| Compound | Space group | Case | Theory | Remark | Result | experiment |
|---|---|---|---|---|---|---|
| monoclinic Cs₂HgGeS₄ | C2 | - | r2SCAN | - | average electron effective mass 0.50 m0 | - |
| trigonal Si₇Ge₉ | P3m1 | ε_[0001] = +2.4%, uniaxial | LDA | - | average volume per atom 21.1 Å³ per atom | - |
| orthorhombic Y₂AgGe | Amm2 | - | PBEsol | without LO-TO splitting | highest Γ-point phonon frequency 189 1/cm | - |
| trigonal Mo₂C | P-3m1 | - | SG4 | - | average volume per atom 12.3 Å³ per atom | - |
| orthorhombic Ti₄Pt₄Pb₃Si | Pmm2 | - | PBEsol | - | lowest Γ-point phonon frequency excluding acoustic modes (imaginary reported as negative) 61.03 1/cm | - |
| rhombohedral Bi2Se3 | R-3m | -1.2% uniaxial strain along [11-20] | HSE06+D3(BJ) | - | calculated bandgap 0.59 eV | unstrained Bi2Se3 (trigonal layered, R-3m): band gap 0.2 eV (optical measurement) |
| CaTlInBr4 | Cm | - | PBEsol | - | compression modulus 11 GPa | - |
| WC-type MoP | - | [0001], [11-20] shear strain component = +3% | HSE06 | - | lowest Γ-point phonon frequency excluding acoustic modes (imaginary reported as negative) 393.0 1/cm | - |
| orthorhombic ZrTi₃B₄ | Pmm2 | - | LAK | - | N(E) within ~0.2 eV of EF 0.583 states/eV per atom | - |
| tetragonal RhCu | P4mm | - | HSE12 | - | N(E) within ~0.2 eV of EF 0.610 states/eV per atom | - |
| NiAs-type IrSn | P6₃/mmc | +1.5% biaxial strain parallel to (11-20), zero out-of-plane strain | SOGGA | - | lowest Γ-point phonon frequency excluding acoustic modes (imaginary reported as negative) 100.2 1/cm | - |
| In3AlP3As | Amm2 | +2.4% biaxial strain in the (010) plane | r²SCAN+D3(BJ)-ATM | - | lowest Γ-point phonon frequency excluding acoustic modes (imaginary reported as negative) 55.33 1/cm | - |
| trigonal Ba₂SrS₃ | P-3m1 | - | PBEsol | - | average electronic part of the relative permittivity 4.977; long-wavelength refractive index n∞ averaged over polarisation directions 2.231; birefringence (ne − no) 0.004 | - |
| cubic Ca₂SiGeO₆ | Fm-3m | - | PBEsol | - | static k value 29.8 | - |
| AgMg4Zn | Cmmm | - | PBEsol | - | compression modulus 50 GPa | - |
| rhombohedral CdSnSSe | R-3m | - | PBEsol | - | average volume per atom 23.0 Å³ per atom | - |
| BaNiCu | P-6m2 | - | SG4 | - | ρ × λ (directional average) 16.77 10⁻¹⁶ Ω m²; bulk resistivity × MFP, basal plane 13.27 10⁻¹⁶ Ω m²; ρλ product along [001] 35.49 10⁻¹⁶ Ω m²; Poisson's ratio (Hill) 0.303; vL (polycrystal) 3.627 km s⁻¹; transverse acoustic velocity vT in polycrystalline form 1.927 km s⁻¹ | - |
| rhombohedral ZnGePAs | R3m | - | PET-OMAD-S (machine-learned potential) | - | Voigt–Reuss–Hill shear modulus 35.08 GPa; Hill-averaged Young's modulus 89.46 GPa; second-order elastic constant C11 128.1 GPa; second-order elastic constant C12 53.27 GPa; second-order elastic constant C13 27.85 GPa; second-order elastic constant C33 124.9 GPa | - |
| monoclinic ZnCrO₄ | P2/c | - | mBJ | - | calculated bandgap 1.22 eV | - |
| trigonal In₂SiSTe₂ | P3m1 | - | SevenNet-0 (machine-learned potential) | - | ΔHf -0.15 eV atom⁻¹ | - |
| Ge2GaSbSe5 | R3m | - | rVV10 | without LO-TO splitting | highest Γ-point phonon frequency 216 1/cm | - |
| tetragonal TiPdRhGa | I-4m2 | - | PBEsol | - | lowest Γ-point phonon frequency excluding acoustic modes (imaginary reported as negative) 118.3 1/cm | - |
| BaBiO2I | I4mm | - | PBEsol | - | second-order elastic constant C13 22.13 GPa; second-order elastic constant C33 45.81 GPa; second-order elastic constant C44 15.37 GPa; Poisson's ratio (Hill) 0.267; vL (polycrystal) 3.168 km s⁻¹; transverse acoustic velocity vT in polycrystalline form 1.786 km s⁻¹ | - |
| monoclinic SrMg₂As₂ | C2/m | - | r2SCAN | - | average volume per atom 25.0 Å³ per atom | - |